Simulation summary

We ran vdW-DF-C09 on Ga3Mg3Zr2 [Pmmm] and found that its electronic DOS in a window of about ±0.4 eV centered on the Fermi energy is 0.354 states/eV per atom. We ran EAM (force field) on AlCuTi2 [P21/m] (remark: doubtful: it relaxed to a cell whose proportions differ from the given one's by over 8%) and found that its atomic volume is 16.0 A^3/atom. When shandite Co3S2Sn2 is calculated with DFT-r2SCAN, the electronic DOS in a window of about ±0.4 eV centered on the Fermi energy is 0.367 states/eV per atom, the spin polarisation in the vicinity of the Fermi level is 52.82 % and the max. atomic spin moment m_s is 0.423 μB. In the lab, it shows an ordered moment of 0.3 μB (rhombohedral shandite, for Co, earlier transport measurements as cited). When the (110) surface of Sc2CoGa [Fm-3m] (4.5 Å film) is calculated with DFT-HSE06 (remark: not the ground state), the electronic DOS in a window of about ±0.2 eV centered on the Fermi energy is 0.383 states/eV per atom, the spin polarisation in the vicinity of the Fermi level is -60.94 % and the max. atomic spin moment m_s is 1.535 μB. When Sn-site Ga (Ga_Sn) in Pd2Sc2Sn [P4/mbm] (1 out of 6) is calculated with DFT-HSE06, the electronic DOS in a window of about ±0.4 eV centered on the Fermi energy is 0.444 states/eV per atom. When the (111) surface of CoPt3 [Pm-3m] (4.4 Å film) is calculated with optB86b-vdW (remark: doubtful: it includes the strain energy of another functional's geometry), the surface energy per unit area is 2.03 J/m2. We ran optB88-vdW on CsRbSbTl [Imm2] (remark: doubtful: it includes the strain energy of another functional's geometry) and found that its formation energy is -0.38 eV/atom. We ran DFT-r2SCAN on a neutral In-on-Ga antisite defect (In_Ga) in ordered In0.5Ga0.5N [R3m] (supercell of 28 atoms) and found that its mean outward relaxation of the nearest neighbours around the defect is 0.162 angstrom and its maximum displacement of a host atom from its unrelaxed position is 0.162 angstrom.